Calculated properties

## trigonal Bi3Al2In [P3m1, trigonal], on the lattice of InAl2Sb3
DFT-PBE results
theoretical band gap: 0.00 eV

## trigonal WHfN2 [P3m1, trigonal]
SevenNet-0 (machine-learned potential) results
ΔEf: -0.83 eV per atom

## half-Heusler yttrium platinum antimonide, -2% biaxial strain in the (001) plane
DFT-PBEsol results
remark: without LO-TO splitting
highest phonon wavenumber at q = 0 (without LO–TO splitting): 199 cm-1

## monoclinic Ge3Si7 [Cm, monoclinic]
PET-OMAD-S (machine-learned potential) results
mean atomic volume: 20.7 Å³/atom

## cubic Sn3In [Fm-3m, cubic]
r²SCAN+rVV10 results
remark: doubtful
Fermi velocity averaged over the Fermi surface: 11.00 10⁵ m/s

## trigonal Nb2S2SeTe [P3m1, trigonal], on the lattice of Mo2S2SeTe
DFT (LDA) results
electronic DOS in a window of about ±0.2 eV centered on the Fermi energy: 1.093 states/eV per atom

## YLuN2 [P4/mmm]
DFT (LDA) results
a-axis lattice constant: 3.350 Å
cell length c: 4.736 Å
density ρ: 9.118 g/cm³
mean nearest-neighbour distance: 2.368 Å

## orthorhombic Mo3WS8 [Pmm2, orthorhombic], +1% biaxial strain in the (010) plane
rSCAN results
hole conductivity effective mass (directional harmonic mean): 0.695 m0

## trigonal CSi3 [P3m1, trigonal], +5.4% shear strain between [0001] and [1-100]
DFT (LDA) results
electronic DOS in a window of about ±0.2 eV centered on the Fermi energy: 0.228 states/eV per atom
Fermi velocity averaged over the Fermi surface: 5.533 10⁵ m/s
energy relative to the unstrained structure: 8.914 meV atom⁻¹
shear component of the stress tensor: 3.709 GPa

## monoclinic Pb4Sn3Si3 [Cm, monoclinic]
DFT (LDA) results
remark: doubtful: it includes the strain energy of another functional's geometry
ΔEf: 0.24 eV per atom

## orthorhombic thallium chloride [Cmcm, orthorhombic], -0.5% biaxial strain in the (100) plane
DFT-PBEsol results
electron band mass: 0.28 m0
measured: unstrained TlCl (Pm-3m): electron mass = 0.56 m_e (polaron mass, cyclotron resonance)

## cubic TaK2SbO6 [Fm-3m, cubic]
DFT-PBEsol results
lowest zone-center optical phonon frequency (negative if imaginary): 137.9 cm-1
⟨ε∞⟩: 4.590
long-wavelength index of refraction (isotropic average): 2.142
double refraction (ne − no): 0.000

## rhombohedral BaTiO3 [R3m]
GW (G0W0@LDA) results
theoretical band gap: 3.85 eV
measured: BaTiO3 (perovskite, P4mm): band gap = 3.3 eV (approximate)

## VTaSe2S2, 2D slab
DFT-PBEsol results
net spin moment: 0.17 μB per atom

## zincblende aluminum antimonide
LAK results
mean atomic volume: 30.8 Å³/atom
measured: volume = 28.86 Å³/atom (diffraction)

## W2SSe3, 2D slab, +3% uniaxial strain in its plane, at right angles to a shortest lattice vector
DFT (r2SCAN) results
remark: doubtful
E_vac − E_VBM: 5.35 eV